First-principles data

- Fe3Ni7 (C2/m): EAM (force field) bulk modulus 280 GPa
- TiFeTe (F-43m), neutral Te-on-Fe antisite, 48-atom cell, from the pure elements: MACE-MPA-0 (machine-learned potential) formation energy 3.69 eV
- GaAlBAs3 (Imm2), (100) surface, 11.3 Å film: DFT-HSE06 calculated smallest direct gap 1.293 eV
- Rb4PtAs2 (R-3m): PET-OMat-S (machine-learned potential) (remark: without LO-TO splitting) highest zone-center phonon 249 cm-1
- HgSe (Pnma), sheet, 3 layers: r2SCAN+D3(BJ) hole mass (harmonic mean over directions) 0.171 m_e
- BaGa3Si (I4mm): SOGGA density of states within about 0.4 eV of the Fermi level 0.281 states/eV per atom
- PuTe (Fm-3m), (110) facet, thickness t = 6.5 Å: mBEEF (remark: doubtful: it includes the strain energy of another functional's geometry) surface energy 0.77 J/m2
- F4Ir (Fdd2): DFT (LDA) (remark: doubtful: it includes the strain energy of another functional's geometry) formation energy -1.62 eV/atom
- CN2Na2 (C2/m), (100) facet, thickness t = 9.5 Å: r2SCAN+D3(BJ) electron affinity 1.36 eV
- Ge2SSe (Pmc2_1), two-dimensional crystal, 2 layers thick: rev-vdW-DF2 (remark: doubtful) ionization potential 4.91 eV [experimental value: Ge2SSe (alloy, Pnma): ionisation energy 5.6 eV (XPS)]
- Al3GaPSb3 (R3m), (11-20) facet, thickness t = 10.6 Å: DFT-PBEsol electron affinity 4.41 eV
- wolframite-type MgMoO4 (P2/c), (110) surface, 10.9 Å film: DFT-r2SCAN electron affinity 4.60 eV
- HfNb2Te6 (C2/m): rVV10 (remark: without LO-TO splitting) highest zone-center phonon 227 cm-1
- C2N2NbZr3 (R-3m): DFT-r2SCAN lattice constant a 3.248 Å, lattice constant c 31.77 Å, density 7.183 g/cm³, mean distance to the nearest neighbour 2.280 Å, shortest distance between two atoms 2.269 Å
- trigonal BaSi2: DFT-PBEsol density of states within about 0.4 eV of the Fermi level 0.382 states/eV per atom
- hexagonal GaO3Y (P6_3cm), substitutional Ti on the Ga site, 1 in every 6 substituted: DFT-HSE06 calculated widest gap near the Fermi level 4.066 eV, calculated gap between filled and empty levels 0.000 eV